Task: estimate the MACE-MPA-0 (machine-learned potential) result for InAuS2 (space group P3m1).
Answer: softest optical mode frequency at q = 0 (negative if unstable) 16.45 cm-1

Task: estimate the MEAM (force field) result for aluminium nitride (AlN) (ε_biax = -0.75% in the (0001) plane).
Answer: V/N 10.4 A^3/atom
As measured, unstrained AlN (P63mc) has a volume of 10.43 Å³/atom (diffraction).

Task: estimate the DFT (LDA) result for Sn2Ag3Au3 (space group Amm2) (ε_biax = -3.6% in the (001) plane) (remark: doubtful).
Answer: E_strained − E_unstrained 14.70 meV atom⁻¹

Task: estimate the GFN1-xTB (tight binding) result for hcp copper (space group P63/mmc) (+2.4% biaxial strain parallel to (11-20), zero out-of-plane strain).
Answer: E_strained − E_unstrained 7.357 meV atom⁻¹ and ⟨σ_∥⟩ (tension positive) 3.289 GPa

Q: What does DFT-PBE give for magnesium metaniobate (MgNb2O6) (space group P42/mnm) (remark: doubtful: it includes the strain energy of another functional's geometry)?
A: The E_f is -2.64 eV/atom.
In the lab, MgNb2O6 (Pbcn) shows a formation enthalpy of -2576 kJ/mol (powder, DSC heat of reaction of MgO with Nb2O5).

Task: estimate the DFT-r2SCAN result for L10 NiFe (space group P4/mmm) (P = 1.5 GPa).
Answer: net magnetic moment μ 1.76 Bohr magnetons per atom
As measured, NiFe (alloy, Fm-3m) at ambient pressure has a saturation moment per atom of 1.64 μB (magnetic induction).

Task: estimate the DFT-PBE result for 4H-Ge (space group P63/mmc).
Answer: transverse sound velocity v_t of the polycrystalline aggregate 2.913 km/s and Debye temperature from elastic wave velocities 332.6 K
Experiment gives Ge (Fd-3m) a transverse speed of sound of 3.1 km/s (293 K). Experiment gives Ge (phase not stated) a Debye temperature of 374 K (listed as high-temperature value).

Task: estimate the DFT-r2SCAN result for FeCu3Co4Mn4Ni4 (space group I4mm) (at 10 GPa).
Answer: net magnetic moment μ 1.56 Bohr magnetons per atom

Q: What does PET-OMat-S (machine-learned potential) give for ZrSiC2 (space group P63mc)?
A: The bulk modulus K is 153 GPa.

Task: estimate the GLLB-SC result for InGaAlP3 (space group P3m1) (+3.6% shear strain between [1-100] and [0001]).
Answer: harmonic mean of the directional hole effective masses 0.291 mₑ

Task: estimate the DFT-r2SCAN result for lead(II) zirconate (PbZrO3) (space group P4mm).
Answer: V/N 14.6 A^3/atom
Experiment gives PbZrO3 (Pbam) a volume of 14.25 Å³/atom (300 K, diffraction).

Q: What does AM05 give for NiPtGeSi (space group P21/m) (cell parameters taken from PtPdGeSi)?
A: The density of states within about 0.2 eV of the Fermi energy is 0.379 states/eV per atom.

Task: estimate the PBE+D3(BJ) result for SbVSe4 (space group P63/mmc).
Answer: E_f -0.28 eV/atom

Task: estimate the AM05 result for InMn3C (space group Pm-3m) (FM spin arrangement).
Answer: density of states within about 0.4 eV of the Fermi energy 0.970 states/eV per atom, spin polarization P close to the Fermi level -28.89 % and max. atomic spin moment m_s 1.490 μB

Task: estimate the DFT-PBEsol result for a 2D form of ZrHfSe3Te (ε_biax = +1% in plane).
Answer: average nearest-neighbor distance ⟨d_NN⟩ 2.694 Å, z_max − z_min of the atomic positions 3.380 Å, shortest bond length from Hf to its first coordination sphere 2.638 Å and longest Hf bond length in the first coordination shell 2.891 Å

Task: estimate the rev-vdW-DF2 result for SnMo2WTe8 (space group Pm) (P = 4 GPa).
Answer: V/N 24.6 A^3/atom

Q: What does DFT-PBE give for ordered Mg0.2Zn0.8O (space group Cm) (ε_biax = -2% in the (100) plane)?
A: The harmonic mean of the directional hole effective masses is 0.549 mₑ, the E_strained − E_unstrained is 5.913 meV atom⁻¹ and the ⟨σ_∥⟩ (tension positive) is -3.695 GPa.

Q: What does EAM (force field) give for Mg2PtPb (space group P63/mmc)?
A: The elastic constant C11 is 64.21 GPa, the elastic constant C12 is 70.57 GPa, the elastic constant C13 is 27.87 GPa, the elastic constant C33 is 70.65 GPa and the elastic constant C44 is 9.51 GPa.

Q: What does r2SCAN+rVV10 give for rhodochrosite (manganous carbonate) (space group R-3c)?
A: The max. atomic spin moment m_s is 4.561 μB.
As measured, it has an ordered moment of 5 μB (calcite, for Mn).

Task: estimate the DFT-r2SCAN result for strontium hafnium sulfide (SrHfS3) (space group P3m1).
Answer: E_f -1.84 eV/atom

Q: What does SevenNet-l3i5 (machine-learned potential) give for Fe5Ti3 (space group Im-3m)?
A: The E_f is -0.34 eV/atom.

Q: What does rev-vdW-DF2 give for CdK2F2Br2 (space group P4/mmm)?
A: The electron effective mass m* is 0.41 mₑ.

Q: What does MACE-MPA-0 (machine-learned potential) give for nickel monogermanide (NiGe) (space group P213)?
A: The V/N is 13.0 A^3/atom.
Measurements on NiGe (Pnma) find a volume of 13.40 Å³/atom (diffraction).

Task: estimate the PET-OMAD-S (machine-learned potential) result for V2NbTaO10 (space group Pm).
Answer: V/N 12.9 A^3/atom